Task: estimate the G0W0 from HSE06 result for TlBiS2 [R-3m] (on the r2SCAN+rVV10 structure).
Answer: theoretical bandgap 1.0 eV
Measurements on TlBiS2 (R-3m) find a band gap of 0.4 eV.

Q: What does r2SCAN+D3 give for Mn2SiO4 [Pnma] (remark: D3 may have made this false)?
A: The lattice parameter a is 10.467 angstrom, the cell parameter along the b axis is 6.238 angstrom and the c is 4.884 angstrom.
Experimentally, Mn2SiO4 (Pnma) has a = 10.599, b = 6.253, c = 4.901 Å (neutron powder diffraction, on the paper's own axes).

Q: What does B3LYP give for C15 Mo$_{2}$Zr [Fd$\bar{3}$m, no. 227]?
A: The net magnetization is 0.0 Bohr magnetons per atom.

Q: What does r²SCAN give for BiO$_{12}$Pb$_{3}$V$_{3}$ [Cc, no. 9]?
A: The ΔH$_{f}$ is -2.1 eV per atom.

Q: What does r2SCAN+D3 give for KTA (potassium titanyl arsenate)?
A: The static dielectric constant is 19.
In experiments on it, the static permittivity is 18.

Task: estimate the BLYP result for GdRu$_{2}$ [P6$_{3}$/mmc, no. 194].
Answer: lattice parameter a 5.348 angstrom and c 9.177 angstrom
Experimentally, it has a = 5.271, c = 8.904 Å (MgZn2 type).

Task: estimate the BEEF-vdW result for Na$_{2}$SiO$_{3}$ (sodium metasilicate) [Cmc2$_{1}$, no. 36].
Answer: ΔH$_{f}$ -2.4 eV per atom
When it is measured, the formation enthalpy is -1526 kJ/mol, or -2.6358 eV/atom (298 K).

Q: What does G0W0 and the Wannier-Mott model, for the lowest exciton, which may be dark or indirect give for Pb5S2I6 [C2/m] (on the r2SCAN+rVV10 structure) (remark: with the binding by the Wannier–Mott model)?
A: The theoretical optical energy gap is 2.71 eV.
Experiment gives Pb5S2I6 (C2/m) an optical gap of 2.0 eV (single crystal, 298 K, approximate value, reflectance).

Task: estimate the MS2 result for Cu$_{2}$Y [Imma, no. 74].
Answer: modulus of elasticity in shear (isotropic) 22.2 GPa, isotropic Young's modulus 61.6 GPa, Poisson's ratio (polycrystalline average) 0.386, single-crystal elastic constant C11 139 GPa, single-crystal elastic constant C12 62.3 GPa and single-crystal elastic constant C13 93.8 GPa

Task: estimate the OFR2 result for wurtzite ZnS [P63mc].
Answer: bulk modulus K 80 GPa
Experiment gives it a bulk modulus of 76.4 GPa (single crystal).

Task: estimate the B3LYP result for Tl2BiP2S7 [C2/c] (on the r2SCAN+rVV10 structure) (remark: it relaxed far from the starting structure).
Answer: theoretical minimum direct energy gap 3.31 eV

Q: What does r2SCAN+D3 give for Pb$_{3}$Sc$_{5}$ [P6$_{3}$/mcm, no. 193]?
A: The ΔH$_{f}$ is -0.6 eV per atom.
When it is measured, the formation enthalpy is -490.4 kJ/mol (high-temperature direct synthesis calorimetry).

Q: What does LDA give for 6H-B phase of Ba$_{3}$NiO$_{9}$Sb$_{2}$?
A: The Ni spin magnetic moment m$_{s}$ is 1.36 μ_B.

Q: What does r²SCAN give for YNi$_{2}$B$_{2}$C (yttrium nickel borocarbide) [I4/mmm, no. 139]?
A: The single-crystal elastic constant C33 is 284 GPa, the single-crystal elastic constant C44 is 67.7 GPa and the single-crystal elastic constant C66 is 140 GPa.
When it is measured, the C33 is 256.1 GPa (77 K, ultrasonic phase method), the C44 is 64.4 GPa (single crystal, 300 K, resonant ultrasound spectroscopy) and the C66 is 143 GPa (single crystal, 300 K, ultrasonic time of flight).

Q: What does HSE06, corrected for spin-orbit coupling give for Cs$_{3}$Sb$_{2}$Br$_{9}$ (cesium antimony bromide) [P$\bar{3}$m1, no. 164]?
A: The theoretical bandgap is 2.4 eV.
In experiments on it, the band gap is 2.36 eV (trigonal).

Task: estimate the optB86b-vdW result for BaCuSF [P4/nmm].
Answer: theoretical minimum direct energy gap 1.64 eV
In experiments on it, the band gap is 3.2 eV (P4/nmm, 298 K, bulk, undoped).

Task: estimate the r2SCAN+rVV10 result for PbRh [P6/mmm, no. 191].
Answer: lattice parameter a 5.680 angstrom and c 4.436 angstrom
In experiments on it, a = 5.678, c = 4.428 Å (CoSn type, X-ray diffraction).

Task: estimate the vdW-DF2 result for pyrite-type platinum diantimonide.
Answer: bulk modulus K 71 GPa

Q: What does r2SCAN+rVV10 give for hP12-tungsten diboride?
A: The bulk modulus K is 341 GPa.
As measured, it has a bulk modulus of 349 GPa (powder, ultrasonic).

Q: What does BLYP give for B3 aluminum phosphide (remark: without LO-TO splitting)?
A: The ω$_{max}$(Γ) is 413 1/cm.
Experimentally, it has a zone-centre TO phonon of 54.5 meV (zincblende).

Task: estimate the r2SCAN+rVV10 with independent particles and HSE06's gap, where absorption reaches 1 per μm result for AsISe [P2$_{1}$/c, no. 14] (structure from r2SCAN with the rVV10 vdW correction) (remark: by direct transitions alone, 0.10 eV above the indirect gap).
Answer: theoretical optical energy gap 2.15 eV

Q: What does LAK give for B2 RuTi [Pm$\bar{3}$m, no. 221]?
A: The ΔH$_{f}$ is -0.9 eV per atom.
Measurements on RuTi (Pm-3m) find a formation enthalpy of -154 kJ/mol (calorimetry).

Q: What does GGA-PBE give for C15 Cr$_{2}$Zr [Fd$\bar{3}$m, no. 227]?
A: The single-crystal elastic constant C33 is 249 GPa, the single-crystal elastic constant C44 is 58.4 GPa and the single-crystal elastic constant C66 is 58.4 GPa.

Task: estimate the BLYP result for VOCl (vanadium(III) oxychloride) [Pmmn, no. 59] (remark: it relaxed far from the starting structure).
Answer: V spin magnetic moment m$_{s}$ 1.53 μ_B
In the lab, it shows an ordered moment of 1.3 μB (for V, roughly, at 2 K, by neutron diffraction, on a powder).